DFT results

Within PBEsol, WMo$_{4}$Si$_{3}$ [No. 140] (sheared by +1.5% between the [100] and [001] axes) is found to have a density of states within about 0.4 eV of the Fermi level of 0.659 states/eV per atom, an energy relative to the unstrained cell of 1.084 meV/atom and a shear stress of 1.647 GPa.
AuGa$_{2}$PSe$_{2}$ [No. 119] was studied in r2SCAN, where its formation energy equals -0.40 eV/atom.
CsAuS2 [Cmcm] was studied in PBEsol, where its formation energy equals -0.62 eV/atom.
Within PET-MAD-S 1.6 (machine-learned potential), CaTcF6 [P312] is found to have a bulk modulus of 34 GPa.
Sr2BiTaO6 [Fm-3m] was studied in PBEsol, where its formation energy equals -2.48 eV/atom.
Lu$_{5}$Cu$_{4}$Al [No. 123] was studied in OFR2, where its density of states within about 0.2 eV of the Fermi level equals 0.576 states/eV per atom.
Within TM, NbSn$_{2}$S$_{5}$Se [No. 156] (-2.25% [11$\bar{2}$0] uniaxial strain, lateral dimensions fixed) is found to have a density of states within about 0.2 eV of the Fermi level of 0.258 states/eV per atom.
Within r2SCAN, Ba$_{2}$MnB$_{2}$O$_{6}$ [No. 12] ((110)-layered antiferromagnetic order) is found to have a magnetic moment of 0.00 μB/atom.
AgRbK2Cl4 [P2/m] was studied in DD-RSH-CAM, where its computed band gap equals 6.80 eV.
AgZnGaS$_{3}$ [No. 8] (under biaxial strain of -2% in the (001) plane) was studied in HSE06, where its volume equals 20.7 Å³/atom.
Pd$_{2}$Ga [No. 12] was studied in r2SCAN+SOC, where its density of states within about 0.2 eV of the Fermi level equals 0.278 states/eV per atom.
KZrTe2 [R3m] was studied in PBEsol (remark: without LO-TO splitting), where its highest zone-center phonon equals 226 cm-1.
GeSi$_{7}$C$_{2}$ [No. 160] (under biaxial strain of -1.5% in the (11$\bar{2}$0) plane) was studied in SevenNet-0 (machine-learned potential), where its energy relative to the unstrained cell equals 4.560 meV/atom and its mean in-plane stress, positive in tension equals -3.053 GPa.
Within PBEsol, K$_{2}$GeBr$_{4}$ [No. 139] is found to have a bulk modulus of 19 GPa.
Within r2SCAN, Mg$_{3}$SnSe$_{2}$Te$_{2}$ [No. 160] is found to have a hole mass (harmonic mean over directions) of 0.498 m_e.
CuAg$_{7}$ [No. 225] was studied in PBEsol, where its lowest optical phonon at the zone centre (negative if imaginary) equals 59.66 cm⁻¹.
Within PET-OMat-S (machine-learned potential), Ir$_{2}$Co$_{2}$NiAl$_{5}$ [No. 12] is found to have a volume of 12.7 Å³/atom.
In$_{3}$Ga$_{4}$P$_{6}$As [No. 160] ((0001) biaxial strain, ε$_{∥}$ = +3%, ε$_{⊥}$ = 0) was studied in PBEsol, where its electron effective mass equals 0.05 m_e.
Within MS1, TaC$_{2}$ [No. 191] is found to have a volume of 9.2 Å³/atom.
Within CAM-B3LYP, CsHgNO$_{3}$Cl$_{2}$ [No. 194] is found to have a computed smallest direct gap of 8.354 eV. In experiments on it, the band gap is 3.1 eV.
Mg$_{2}$ZnSe$_{2}$Te [No. 119] was studied in evGW@r2SCAN, where its computed smallest direct gap equals 3.478 eV.
TaMo$_{3}$O$_{8}$ [No. 148] (with the lattice vectors of TaRu$_{3}$O$_{8}$) was studied in PBEsol, where its magnetic moment equals 0.49 μB/atom.
WMo$_{2}$S$_{2}$Se$_{4}$ [No. 8] was studied in PET-OMAD-S+D3(BJ) (machine-learned potential) (remark: without LO-TO splitting), where its highest zone-center phonon equals 416 cm-1.
Ir7Sn [Fm-3m] (+2.4% uniaxial strain along [110], other dimensions held) was studied in r2SCAN, where its density of states within about 0.2 eV of the Fermi level equals 0.776 states/eV per atom, its energy relative to the unstrained cell equals 14.33 meV/atom and its uniaxial stress, positive in tension equals 12.42 GPa.